With GGA-PBEsol, we obtain for ordered Hf0.5Ti0.5RuO4 in No. 35 an enthalpy of formation of -2.17 eV atom⁻¹.
With GFN1-xTB (tight binding), we obtain for HfSi5C6 in No. 146 a θ_D from elastic constants of 654.1 K.
Calculations on SnGeMoSiO6 in No. 146 with LDA yield a net spin moment of 0.20 μ_B/atom.
With LDA, we obtain for Zr2NS in No. 194 an enthalpy of formation of -2.01 eV atom⁻¹.
With r²SCAN, we obtain for Hf2Nb2In intermetallic in No. 139 an electron-phonon resistivity at 300 K of 33.5 uOhm cm.
Calculations on ordered Mg0.75Cd0.25S in No. 65 with HSE yield a theoretical E_g (direct) of 2.578 eV.
Calculations on BaSrRh4Ge2As2 in Amm2 with revTPSS (remark: doubtful: it includes the strain energy of another functional's geometry) yield an enthalpy of formation of -0.79 eV atom⁻¹.
Calculations on NbMoCN in No. 160 (at 5 GPa) with GGA-PBEsol yield a D(E) averaged from about 0.2 eV below to about 0.2 eV above E_F of 0.398 states/eV per atom and a mean magnitude of the group velocity on the Fermi surface of 5.241 10⁵ m/s.
Calculations on ordered ZnGe0.5Si0.5N2 in No. 121 with DD-RSH-CAM yield a theoretical E_g (direct) of 3.809 eV.
With GGA-PBEsol, we obtain for AlB4P3As2 in R3m (at 6 GPa) a lowest ω_opt(Γ) (< 0 if imaginary) of 77.18 1/cm.
Calculations on CaLaZnCu intermetallic in No. 156 with PET-OMat-S (machine-learned potential) yield an enthalpy of formation of -0.12 eV atom⁻¹.
With LDA, we obtain for ordered VSeBr0.25Cl0.75 in No. 8 (remark: doubtful: it includes the strain energy of another functional's geometry) a ΔH_mix relative to VSeBr (P21/m) and VSeCl (P21/m) of 36.66 meV atom⁻¹.
Calculations on RuCuGa2 in P4/mmm with r²SCAN yield an enthalpy of formation of -0.20 eV atom⁻¹.
Calculations on SiO2 in No. 14 with DD-r²SCANH yield a theoretical E_g (direct) of 10.48 eV. When SiO2 (P42/mnm) is measured, the optical gap is 8.75 eV (single crystal, 290 K, optical absorption threshold).
With optB88-vdW, we obtain for B2NP in No. 26 (-3.6% (100) biaxial strain) a theoretical energy band gap of 0.78 eV.
Calculations on rubidium platinum hydride (RbPtH2) in No. 63 with GGA-PBEsol (remark: doubtful: the k-mesh, or the interpolation on it, may be too coarse) yield a D(E) averaged from about 0.2 eV below to about 0.2 eV above E_F of 0.153 states/eV per atom.